Calculated properties

| Compound | Symmetry | System | Method | Remark | Result | lab value |
|---|---|---|---|---|---|---|
| LiS2Sc | R-3m | -3% biaxial strain in the (0001) plane | PBE+D3(BJ)-ATM | - | volume 16.4 Å³/atom | - |
| CoMn3Te4 | P-3m1 | - | PET-OMat-S (machine-learned potential) | not the ground state | volume 21.6 Å³/atom | - |
| CaSe4Y2 | Fd-3m | - | DFT-PBE | - | mean electron effective mass 0.48 m_e | - |
| AgCuO4 | Imma | -1% uniaxial strain along [010] | MACE-MPA-0 (machine-learned potential) | - | energy relative to the unstrained cell 0.283 meV/atom; uniaxial stress, positive in tension -0.629 GPa | - |
| Ni2Pt | I4/mmm | - | DFT-r2SCAN | - | lowest optical phonon at the zone centre (negative if imaginary) 133.7 cm⁻¹ | - |
| GeHf3O8 | Cmmm | - | DFT-PBEsol | doubtful | hole mass (harmonic mean over directions) 0.869 m_e | - |
| GeO4Si | I41/amd | on the lattice of HfSiO4 | DFT-PBEsol | - | mean distance to the nearest neighbour 1.736 Å; mean distance from the Ge site to its 8 nearest neighbours 2.153 Å | - |
| clinoenstatite (magnesium metasilicate) | P21/c | +2.4% uniaxial strain along [100] | rigid-ion Morse (force field) | - | energy relative to the unstrained cell 3.230 meV/atom; uniaxial stress, positive in tension 4.071 GPa | - |
| HfN5Nb2Ta2 | R-3m | - | PET-OMat-S (machine-learned potential) | without LO-TO splitting | highest zone-center phonon frequency 526 cm-1 | - |
| Ni | I4/mmm | - | DFT (LDA) | - | lattice constant a 2.865 Å; lattice constant c 2.469 Å; density 9.618 g/cm³; mean distance to the nearest neighbour 2.372 Å; shortest distance from Ni to its first shell of neighbours 2.372 Å; longest distance from Ni to its first shell of neighbours 2.469 Å | Ni (Fm-3m): density 8.9 g/cm³ (fibre) |
| BrClH4MnO2 | Cm | +1.5% uniaxial strain along [010], other dimensions held | DFT-HSE06 | - | net magnetic moment 0.56 μB/atom | - |
| Pb2S3Sn | P-3m1 | - | DFT-PBE | - | shear modulus (Hill average) 30.63 GPa; Young's modulus (Hill average) 77.03 GPa; elastic constant C11 91.33 GPa; elastic constant C12 27.68 GPa; elastic constant C13 39.45 GPa; elastic constant C33 80.07 GPa | - |
| AlB7P8 | Pmm2 | - | rev-vdW-DF2 | - | calculated band gap 0.22 eV | - |
| AlCr2O6V | R3 | - | DFT-PBE | not the ground state | formation energy -2.24 eV/atom | - |
| GeHfO3 | Pm-3m | - | B3LYP | - | calculated band gap 2.93 eV | - |
| O6Pb2ScTa | Amm2 | +3.6% biaxial strain in the (010) plane, other dimensions held | DFT-PBEsol | - | energy relative to the unstrained cell 26.93 meV/atom; mean in-plane stress, positive in tension 7.897 GPa | - |
| B1 lead(II) selenide | - | - | DFT-r2SCAN | - | volume 29.5 Å³/atom | volume 28.45 Å³/atom (120 K, diffraction) |
| antimony(III) telluride | - | atomically thin sheet, -1.5% biaxial strain in its plane | DFT-r2SCAN | - | electron affinity 3.81 eV | - |
| S4TaW | P-6m2 | on the lattice of TaWSe4 | rev-vdW-DF2 | - | density of states within about 0.2 eV of the Fermi level 0.423 states/eV per atom | - |
| aluminum nitride | - | - | DFT-HSE06 | - | calculated band gap 5.40 eV | band gap 6.02 eV (298 K, direct) |
| Bi2GeO6Zn | R3 | on the lattice of ZnBi2SnO6 | DFT-PBE | - | mean electron effective mass 1.10 m_e | - |
| hafnium titanate | P-3m1 | - | HSEsol | - | calculated band gap 5.02 eV | HfTiO4 (orthorhombic, Pbcn): optical gap 3.42 eV (film, annealed, indirect allowed transition, XPS Hf:Ti 0.38:0.62, optical absorption) |
| As2SrV | I4/mmm | - | DFT-PBEsol | - | elastic constant C44 44.71 GPa | - |
| CdHgSeTe | Pmm2 | -1% biaxial strain in the (001) plane | revPBE+D3(BJ) | - | volume 31.5 Å³/atom | - |
| InN4Sc2Y | R-3m | -1% biaxial strain in the (10-10) plane | DFT-PBEsol | - | volume 12.1 Å³/atom | - |
| MnPdNi6 | P4/mmm | - | DFT (LDA) | - | density of states within about 0.2 eV of the Fermi level 1.770 states/eV per atom; spin polarisation near the Fermi level -10.29 %; largest spin moment on one atom 2.511 μB | - |
| Ga3InO6 | Cm | at 7.5 GPa | WC | - | volume 11.0 Å³/atom | - |
| Pb2ZrTiO6 | P4/mmm | - | DFT-PBEsol | doubtful: the differences between the cells may be largely numerical noise or rounding | hole mass (harmonic mean over directions) 1.642 m_e | - |
| Ca3SeTe2 | P-6m2 | - | DFT-PBEsol | without LO-TO splitting | highest zone-center phonon frequency 255 cm-1 | - |
| HgS3SeZn3 | Pm | - | DFT-PBEsol | - | mean distance from the Zn site to its 4 nearest neighbours 2.366 Å | - |
| Pb2SeSnTe2 | P-3m1 | - | DFT-PBE | - | bulk modulus 42 GPa | - |
| CoMo2Pt | P3m1 | - | DFT-r2SCAN | - | formation energy 0.13 eV/atom | - |